hexagonal SrCdOTe (No. 186); AM05; calculated bandgap energy 1.24 eV
rhombohedral LaTlSeTe (No. 160); PBE0; calculated bandgap energy 2.51 eV
wurtzite-derived Zn2PN3, under biaxial strain of -1% in the (010) plane; DFT-HSE06; calculated bandgap energy 4.27 eV; vs experimental value: unstrained Zn2PN3 (Cmc21): band gap 4.2 eV (powder, N K-edge X-ray emission and absorption spectroscopy)
rhombohedral HgGa4As4Te (No. 160); DFT-HSE06; calculated bandgap energy 0.00 eV
orthorhombic Ca4N2Se (No. 63); DFT (LDA); calculated bandgap energy 0.85 eV
rhombohedral BaHfSb2 (No. 166); OFR2; calculated bandgap energy 0.00 eV
MoTiCN (P2/m); DFT-r2SCAN; calculated bandgap energy 0.00 eV
hexagonal boron nitride (BN) (No. 187), uniaxially strained by +1.5% along [0001]; r2SCAN+rVV10; calculated bandgap energy 4.87 eV; vs experimental value: unstrained BN (P-6m2): optical gap 6.04 eV (deep-UV cryogenic micro-photoluminescence of the exciton)
rhombohedral Cd2Zn3SSe4 (No. 160), under biaxial strain of -3% in the (11-20) plane; HISS; calculated bandgap energy 2.32 eV
orthorhombic Hf2VTiN4 (No. 25), at the lattice parameters of Hf2ZrTiN4; optB86b-vdW; calculated bandgap energy 0.00 eV
monoclinic Mg3Zn3S2Te3Se (No. 8); rev-vdW-DF2; calculated bandgap energy 1.40 eV
Sc5InAlN7 (R3m); HISS; calculated bandgap energy 2.17 eV
tetragonal LaCo2Ge2 (No. 139); HISS; calculated bandgap energy 0.00 eV
rhombohedral Mg3Hg4S5Se2 (No. 160); SCAN+rVV10; calculated bandgap energy 0.41 eV
tetragonal YAg2Zn2 (No. 139), under biaxial strain of -2.4% in the (110) plane; DFT-HSE06; calculated bandgap energy 0.00 eV
CaRuO4 (I41/a); DFT-PBEsol (remark: doubtful: the gap is so narrow that the bands may be crossed or inverted); calculated bandgap energy 0.10 eV